formula & space group & system & functional & remark & result & observed \\
\hline
Zr$_3$GeP & Cmcm, orthorhombic & - & r²SCAN & - & Debye characteristic temperature from elastic data 366.4 K & - \\
SnCl$_3$Br & Pmn2$_1$, orthorhombic & - & HSE06+D3 & doubtful: two programs disagree under rev-vdW-DF2 & average volume per atom 36.9 Å³/atom & - \\
Ba3La3InO9 & R3 & - & GGA-PBEsol & - & average volume per atom 18.4 Å³/atom & - \\
La$_3$LuBiSb$_3$ (lanthanum lutetium bismuth antimonide) & Amm2, orthorhombic & (001) in-plane biaxial strain of +0.75% & BEEF-vdW & - & electronic density of states near the Fermi level (within about 0.2 eV) 0.121 states/eV per atom & - \\
W2MoVTe8 & P3m1 & -0.75% biaxial strain in the (0001) plane & r2SCAN+rVV10 & - & strain perpendicular to the (0001) plane 0.397 % & - \\
Ca$_3$HgO (calcium mercury oxide) & Pm$\bar{3}$m, cubic & constrained to the Ca$_3$ZnO lattice & r²SCAN & doubtful & S-wave velocity of the polycrystalline material 2.665 km s⁻¹; Debye characteristic temperature from elastic data 313.3 K & - \\
NbCu$_2$ intermetallic & P6/mmm, hexagonal & - & HSE & - & elastic stiffness coefficient c$_{13}$ 79.23 GPa; elastic stiffness coefficient c$_{33}$ 404.8 GPa; elastic stiffness coefficient c$_{44}$ 60.06 GPa; Poisson's ratio (Hill) 0.278; longitudinal sound speed in the polycrystalline material 5.697 km s⁻¹; S-wave velocity of the polycrystalline material 3.160 km s⁻¹ & - \\
CF$_2$OS & P2$_1$/c, monoclinic & (010) in-plane biaxial strain of -1.5% & rVV10 & doubtful & direction-averaged hole mass m$_h$ (harmonic mean) 2.913 m0 & - \\
ordered Al$_2$Se$_2$Te$_{0.5}$S$_{0.5}$ & Pmm2, orthorhombic & biaxially strained by +3% in the (100) plane, cell otherwise fixed & GGA-PBEsol & - & effective mass of electrons 0.23 m0 & - \\
C$_2$H$_6$Cd & P2$_1$/c, monoclinic & - & r2SCAN+D3(BJ) & - & E$_f$ -0.05 eV atom⁻¹ & - \\
LaFCl$_2$ & P6$_3$/mmc, hexagonal & (0001) in-plane biaxial strain of -0.8% & HSE06+D3 & - & average volume per atom 24.3 Å³/atom & - \\
HfTaZr$_2$Ge$_2$ (hafnium tantalum zirconium germanide) & P4mm, tetragonal & - & PET-OMAD-S (machine-learned potential) & - & E$_f$ -0.49 eV atom⁻¹ & - \\
Sc$_2$NbSbO$_8$ & Cmmm, orthorhombic & - & r2SCAN+rVV10 & - & effective mass of electrons 0.85 m0 & - \\
bismuth oxyselenide & I4/mmm, tetragonal & shear strain of +2.25% between the [001] and [100] directions & GGA-PBEsol & - & computed minimum direct band gap 1.423 eV & - \\
MgHgZn4Te6 & P3m1 & - & r²SCAN & - & direction-averaged hole mass m$_h$ (harmonic mean) 0.292 m0 & - \\
AlGeTe$_3$ & P2$_1$/m, monoclinic & - & GGA-PBEsol & - & electronic density of states near the Fermi level (within about 0.2 eV) 0.367 states/eV per atom & - \\
PtMoS4 & C2/m & - & GFN1-xTB (tight binding) & doubtful: it relaxed to a cell whose proportions differ from the given one's by over 8% & average volume per atom 17.4 Å³/atom & - \\
nickel digermanide & C2/m, monoclinic & - & r²SCAN & - & E$_f$ -0.03 eV atom⁻¹ & - \\
Rb$_2$CdGe (rubidium cadmium germanide) & Cmcm, orthorhombic & constrained to the Rb$_2$CdPb lattice & HSE & - & mean nearest-neighbour (NN) spacing 3.275 Å; ⟨d$_{NN}$⟩ (Ge site, 2-fold coordination) 2.656 Å & - \\
carbon ditelluride & Pbcn, orthorhombic & at 2 GPa & r2SCAN+D3(BJ) & - & average volume per atom 28.0 Å³/atom & - \\
In4GaN5 & I4/m & +0.8% uniaxial strain along [100] & MS-B86bl & - & computed E$_g$ 0.22 eV & Ga0.2In0.8N (alloy, P63mc): band gap = 0.98 eV (film, 10 K, photoluminescence) \\
VCo$_5$Ga$_6$ intermetallic & Immm, orthorhombic & (010) in-plane biaxial strain of +3% & GGA-PBEsol & - & electronic density of states near the Fermi level (within about 0.4 eV) 0.687 states/eV per atom; spin polarisation in the vicinity of the Fermi level 6.88 %; highest spin moment of any atom 1.550 μ_B; ⟨σ$_∥$⟩ (tension positive) 5.288 GPa & - \\
Y$_2$OsNiGe$_4$ (yttrium osmium nickel germanide) & Amm2, orthorhombic & - & HSE & - & computed E$_g$ 0.00 eV & - \\
Hf$_2$ZrO (hafnium zirconium oxide) & Cc, monoclinic & (001) in-plane biaxial strain of -0.5% & MACE-MPA-0 (machine-learned potential) & - & E$_{strained}$ − E$_{unstrained}$ 0.751 meV/atom; ⟨σ$_∥$⟩ (tension positive) -1.372 GPa & - \\